At the BEEF-vdW level, Ag2MoBr6 (R-3) shows a calculated band gap of 0.0 eV.

At the HSE level, double perovskite Ba2ScNbO6 shows a calculated band gap of 4.3 eV.

At the DD-RSH-CAM level, GaBPAs (R3m, no. 160) ((0001) plane strained biaxially by +1.2%) shows a calculated band gap of 1.4 eV.

At the BEEF-vdW level, Ir4AuSn5 (P4/mmm) shows a calculated band gap of 0.0 eV.

According to r²SCAN, PdPtNi2Ge2 (P4mm, no. 99) has a calculated band gap of 0.0 eV.

According to WC, RbLaSe2 (R-3m, no. 166) (constrained to the RbLaS2 lattice) has a calculated band gap of 2.0 eV.

At the mBEEF level, CaPbSn2Te4 (Imma, no. 74) (Imma ordering, 46% unlike pairs) shows a calculated band gap of 0.6 eV.

According to GGA-PBEsol, Nb2CoNi3 (Cmmm, no. 65) has a calculated band gap of 0.0 eV.

According to HSEsol, Na2BaSiSe4 (I-42m, no. 121) has a calculated band gap of 3.1 eV.

According to BLYP, Fe2Sb3 (R-3c, no. 167) ((0001) plane strained biaxially by +1.5%) has a calculated band gap of 0.0 eV.

Experiment gives unstrained TaSe2 (2H, P63/mmc) a band gap of 0 eV (a metal, no gap). According to HSEsol+SOC, TaSe2 (Fmm2, no. 42) (+2% biaxial strain in (010), no Poisson relaxation) has a calculated band gap of 0.0 eV.

According to HSE, MoCrSb4 (Cm, no. 8) has a calculated band gap of 0.0 eV.

According to HSE06+D3(BJ), Pt3ZrTeSe7 (P3m1, no. 156) (P = 0.5 GPa) has a calculated band gap of 0.0 eV.

According to vdW-DF-cx, C14H10Br4FeS9 (P-1) (at 4 GPa) has a calculated band gap of 0.0 eV.

In the lab, unstrained MgGeO3 (Pbca) shows an optical gap of 5.68 eV (polycrystal, 295 K, diffuse reflectance). At the DD-r2SCANH level, ilmenite-type MgGeO3 (R-3) (+1% uniaxial strain along [0001]) shows a calculated band gap of 7.5 eV.

At the HSEsol level, C2H4N4 (P21/c, no. 14) (P = 0.5 GPa) shows a calculated band gap of 6.1 eV.